tetragonal BaSrBi₆ [P4/mmm], Ca_Ba, 1 in 4 / GGA-PBEsol / substitution energy 0.3 eV
RuCu2Al6 [P-3m1], (10-10) surface, 14.1 Å film / GGA-PBE / mean nearest-neighbour (NN) spacing 2.481 angstrom / film thickness t from the outermost nuclear positions 12.84 angstrom / closest atom–atom distance 2.426 angstrom
B2 CoFe(110) slab, 8.0 Å film / revPBE / calculated band-gap energy 0.0 eV; vs lab value: bulk CoFe (phase not stated): band gap 0 eV (metallic, no gap)
hexagonal HgSn₃(0001) slab [P6₃/mmc], 8.2 Å film / GGA-PBEsol / surface formation energy 0.4 J/m²
rhombohedral GaAl₃O₆ [R3], neutral V_Al (site 3 of 3), 70-atom cell, from the pure elements / r²SCAN / energy of formation 13.1 eV
rhombohedral Sb2Se3 [R-3m], sheet, 2 layers / r2SCAN+rVV10 / electron affinity (EA) 4.9 eV; vs lab value: Sb2Se3 (Pnma): electron affinity 4.15 eV
rutile tin(IV) oxide(110) slab [P4₂/mnm], 10.1 Å film / GGA-PBEsol / ionisation energy 7.3 eV; vs lab value: SnO2 (rutile, P42/mnm): ionisation energy 8.5 eV
trigonal copper indium phosphorus selenide [P3̄1c] / PBE+D3 (remark: doubtful: it includes the strain energy of another functional's geometry) / ΔEf -0.2 eV atom⁻¹
TiSe2, Bi substituting for Ti in a sheet, 25% Bi / optB88-vdW / vacuum work function 5.8 eV
α-Zr [P63/mmc], (11-20) surface, 9.6 Å film / LDA / vacuum work function 3.4 eV; vs lab value: Zr (P63/mmc): work function 4.05 eV (thermionic)
rhombohedral GeSi₄ [R3m], neutral V_Si (site 3 of 8), 30-atom cell / GGA-PBEsol / calculated occupied-unoccupied gap 0.000 eV
tetragonal CaMnSi(100) slab [P4/nmm], 7.9 Å film / GGA-PBE / N(E) within ~0.2 eV of EF 0.582 states/eV per atom / spin polarization ratio near the Fermi energy 6.52 % / maximum site-projected spin moment 2.530 Bohr magnetons